PbS in P63mc, at 300 K; r2SCAN+rVV10; frequency at 50% cumulative lattice thermal conductivity for 100 nm grains: 48 1/cm; frequency at 90% cumulative lattice thermal conductivity for 100 nm grains: 155 1/cm
monoclinic Eu(OH)Br in C2/m; r2SCAN; vibrational contribution to the free energy at 50 K: 97 meV/atom; vibrational contribution to the free energy at 100 K: 92 meV/atom; vibrational contribution to the free energy at 200 K: 73 meV/atom; vibrational contribution to the free energy at 298 K: 45 meV/atom; vibrational contribution to the free energy at 600 K: -76 meV/atom; vibrational contribution to the free energy at 1000 K: -289 meV/atom
monoclinic Zn2Si2SbAs3 in C2, hole carriers; HSE06 + spin-orbit coupling; thermopower S with 1e+18 carriers/cm³ at 600 K: 535 uV/K; thermopower S with 1e+19 carriers/cm³ at 600 K: 342 uV/K; thermopower S with 1e+20 carriers/cm³ at 600 K: 177 uV/K; thermopower S with 1e+21 carriers/cm³ at 600 K: 77 uV/K
tetragonal BaNd2PdO5 in P4/mbm; r2SCAN; V/N: 15.0 A^3/atom; vs expt.: volume = 14.88 Å³/atom (diffraction)
LaMg2H7 in P41212; r2SCAN; powder SHG coefficient: 0.00 pm/V; maximum second-order NLO coefficient d for co-polarized fundamental and SH waves: 0.00 pm/V
calcite-type GaBO3, free carriers (electrons); HSE06 + spin-orbit coupling; thermopower S with 1e+18 carriers/cm³ at 900 K: -587 uV/K; thermopower S with 1e+19 carriers/cm³ at 900 K: -389 uV/K; thermopower S with 1e+20 carriers/cm³ at 900 K: -200 uV/K; thermopower S with 1e+21 carriers/cm³ at 900 K: -62 uV/K
orthorhombic KSnAsS5 in Pbam, 300 K; r2SCAN+rVV10; cubic force at classical thermal amplitudes (% of harmonic): 18; four-phonon share of heat-carrying phonon scattering in per cent: 26; coherence contribution to lattice thermal conductivity in percent: 31
otavite (CdCO3) in R-3c; r2SCAN; Fröhlich α for holes: 6.1; Fröhlich α for electrons: 3.5
cubic Au3NbTe4 in P-43m; r2SCAN+rVV10 and r2SCAN; frequency of the most intense IR-active phonon: 225 1/cm; IR intensity of the most intense mode: 48.6 km/mol; sum of infrared (IR) band intensities: 129 km/mol; ω_LO,max: 226 1/cm
post-aragonite SrCO3 in Pmmn, electrons; HSE06 + spin-orbit coupling; thermopower S with 1e+18 carriers/cm³ at 900 K: -871 uV/K; thermopower S with 1e+19 carriers/cm³ at 900 K: -673 uV/K; thermopower S with 1e+20 carriers/cm³ at 900 K: -474 uV/K; thermopower S with 1e+21 carriers/cm³ at 900 K: -275 uV/K
monoclinic SrZrSi2O7 in P2_1/c, 300 K; r2SCAN; frequency at 50% cumulative lattice thermal conductivity for 100 nm grains: 64 1/cm; frequency at 90% cumulative lattice thermal conductivity for 100 nm grains: 212 1/cm
KBi2CuS4 in Cmc21; r2SCAN; maximum longitudinal piezoelectric coefficient e_33*: 2.10 C/m2; maximum longitudinal piezoelectric strain constant: 48.7 pC/N; largest shear component of the piezoelectric strain tensor: 36.0 pC/N; abs(d_h): 61.7 pC/N; largest longitudinal open-circuit electric field per unit uniaxial stress: 115 mV m/N; max. coupling kt²: 27.3 %